HSE03 gives antifluorite Mg2Ge in Fm-3m a calculated band gap of 0.41 eV. In experiments on it, the band gap is 0.54 eV (polycrystal). PW91 predicts that InAl3O6 in Cm (-0.5% biaxial strain in the (001) plane) has an electron effective mass of 0.34 m_e. optB88-vdW predicts that In2Sc5N7 in C2/m has a hole mass (harmonic mean over directions) of 0.503 m_e. SevenNet-l3i5 (machine-learned potential) gives a sheet of Ge2NCl a lowest optical phonon at the zone centre (negative if imaginary) of -100.2 cm⁻¹. DFT (PBE) gives SnZrSe4 in P-4m2 a density of states within about 0.2 eV of the Fermi level of 0.197 states/eV per atom. DFT (PBEsol) gives Pb2RuTiO6 in I4/m a volume of 12.1 Å³/atom. DFT-LDA gives cubic GeS in Fm-3m (at p = 10 GPa) (remark: without LO-TO splitting) a highest zone-center phonon of 33 cm-1. DFT (PBE) predicts that a sheet of SnGeSe4 has an ionization potential of 5.69 eV. r2SCAN meta-GGA gives Cs2ReCl6 in Fm-3m a bulk modulus of 13 GPa. DFT (PBEsol) gives bcc V a density of states within about 0.2 eV of the Fermi level of 1.714 states/eV per atom, a mean Fermi velocity of 4.092 10⁵ m/s and a melting point of 2182 K. In the lab, V (Im-3m) shows a melting point of 1920 °C (bcc). DFT-LDA predicts that Bi6Te5Se in P3m1 (ε_[1-100] = +1%, uniaxial) (remark: doubtful: the gap is so narrow that the bands may be crossed or inverted) has a calculated smallest direct gap of 0.121 eV. r2SCAN meta-GGA predicts that fluorite CdF2 in Fm-3m (+1.6% equibiaxial strain in (111)) has a calculated smallest direct gap of 3.912 eV. Experiment gives unstrained CdF2 (Fm-3m) a smallest direct gap of 8.4 eV. HSE06@PBE predicts that InYSi2O7 in C2 has a calculated smallest direct gap of 5.496 eV. DFT-LDA gives GaAg4Mn2Si in R-3m a density of states within about 0.2 eV of the Fermi level of 0.341 states/eV per atom, a spin polarisation near the Fermi level of -14.39 % and a largest spin moment on one atom of 3.995 μB. vdW-DF-cx predicts that ZrTiGe in Cmcm has a formation energy of -0.66 eV/atom. PET-MAD-S 1.6 (machine-learned potential) gives scheelite WSrO4 in I41/a (ε_[001] = +2.4%, uniaxial) an energy relative to the unstrained cell of 2.041 meV/atom and a uniaxial stress, positive in tension of 1.878 GPa.